Calculated properties

WLi3F6 (Fm-3m, cubic) was studied in DFT-PBE, where its DOS near EF (about ±0.2 eV) equals 1.571 states/eV per atom.
Within DFT-PBEsol, SnGeSi2O8 (P1) (+2.4% biaxial strain in the (001) plane) is found to have a me* of 0.64 m_0.
Within DFT-PBEsol, Ni3Ta (Pmmn, orthorhombic) (under uniaxial strain of -2.4% in the [001] direction) is found to have a maximum distance from Ni to its first-shell neighbors of 2.609 Å and a ⟨ε⊥⟩ of 0.785 %.
NiCu (Pm-3m) was studied in LAK (remark: doubtful: it includes the strain energy of another functional's geometry), where its ΔE relative to the CuPt-type structure equals 57.72 meV/atom.
BiScSr2O6 (P4/mmm, tetragonal) was studied in SevenNet-0 (machine-learned potential), where its wavenumber of the lowest-lying optical phonon at the Brillouin zone centre (negative if imaginary) equals -88.99 cm⁻¹.
Within DFT (r2SCAN), a two-dimensional crystal of GeSSe (remark: doubtful) is found to have an electron affinity (EA) of 5.53 eV.
Ga2In2NSb3 (R3m, rhombohedral) was studied in DFT (r2SCAN), where its DOS near EF (about ±0.2 eV) equals 0.202 states/eV per atom.
Within DFT (r2SCAN), B2 CsBr (at 3 GPa) is found to have a lattice constant a of 4.134 Å, a ρ of 5.002 g/cm3, a mean distance to the closest neighbouring atom of 3.580 Å, a minimum distance from Br to its nearest neighbors of 3.580 Å, a maximum distance from Br to its first-shell neighbors of 3.580 Å and a relative change in volume ΔV/V0 of -12.69 %. In the lab, CsBr (CsCl structure, Pm-3m) at ambient pressure shows a density of 4.456 g/cm³. In the lab, CsBr (CsCl type, Pm-3m) at ambient pressure shows a = 4.296 Å.
Within WC, W3Mo2 (Fmmm) (-3% biaxial strain in the (001) plane, other dimensions held) is found to have a DOS near EF (about ±0.2 eV) of 0.530 states/eV per atom.
Ni7Hf4Ge6 (Im-3m, cubic) (+1.6% [001] uniaxial strain, lateral dimensions fixed) was studied in DFT (LDA), where its DOS near EF (about ±0.4 eV) equals 0.741 states/eV per atom.
Within HSEsol, TiO2 (Fd-3m) is found to have a computed E_gap of 4.71 eV. As measured, TiO2 (anatase, I41/amd) has a band gap of 3.23 eV.
Within revPBE, WN (P63mc, hexagonal) (remark: doubtful: it includes the strain energy of another functional's geometry) is found to have a ΔHf of -0.02 eV per atom. When WN (phase not stated) is measured, the formation enthalpy is -24 kJ/mol, or -0.124 eV/atom.
Within rev-vdW-DF2, MgSn5O6 (P4mm) (+3% biaxial strain in the (001) plane) is found to have a lattice constant a of 3.981 Å, a cell length c of 13.89 Å, a ρ of 5.384 g/cm3, a mean distance to the closest neighbouring atom of 2.212 Å, a minimum distance from O to its nearest neighbors of 2.020 Å and a maximum distance from O to its first-shell neighbors of 2.292 Å.
SnCoLa2O6 (Fm-3m, cubic) (at 10 GPa) was studied in hybrid DFT (HSE06), where its magnetization M equals 0.09 μ_B/atom.
Within DFT-PBEsol, Ga4CdZnO8 (F-43m, cubic) is found to have a V/N of 11.0 Å³/atom.
Within DFT (LDA), BiSeI (Pnma, orthorhombic) is found to have a me* of 0.26 m_0.
rutile SnO2 (P42/mnm, tetragonal) (under uniaxial strain of -0.75% in the [001] direction) was studied in CHGNet 0.3.0+D3(BJ) (machine-learned potential), where its wavenumber of the lowest-lying optical phonon at the Brillouin zone centre (negative if imaginary) equals 74.31 cm⁻¹.
Within DFT-PBEsol, T′-CuSm2O4 (I4/mmm, tetragonal) is found to have a V/N of 12.6 Å³/atom.
Hf5TaN6 (P2/m) was studied in PET-OMat-S (machine-learned potential), where its ΔHf equals -1.66 eV per atom.
Within DFT-PBE, Pt is found to have an elastic modulus C44 of 65.86 GPa, a Poisson's ratio (Voigt–Reuss–Hill average) of 0.396, a polycrystalline longitudinal sound velocity of 3.956 km s⁻¹, a polycrystalline transverse sound velocity of 1.643 km s⁻¹ and a Debye temperature derived from elastic moduli of 221.4 K. In experiments on it, the C44 is 77 GPa (extrapolated to 0 K), the Poisson's ratio is 0.39, the longitudinal speed of sound is 4080 m/s (fcc, 293 K), the transverse speed of sound is 1730 m/s (293 K) and the Debye temperature is 225 K (fcc, 298 K).
FePtPdNi (Pmmm) (+2.4% biaxial strain in the (010) plane, other dimensions held) was studied in DFT-PBE, where its computed E_gap equals 0.00 eV.
Within DFT (r2SCAN), Ta2ZrC3 (P-3m1, trigonal) is found to have a DOS near EF (about ±0.2 eV) of 0.265 states/eV per atom.
Within DFT-PBE, a two-dimensional crystal of PtSnS4 (in-plane εxx = εyy = +1%) is found to have an ionisation energy of 6.17 eV.
Within MACE-MPA-0 (machine-learned potential), CaSrO2 (Pnma, orthorhombic) is found to have a Debye temperature derived from elastic moduli of 411.7 K.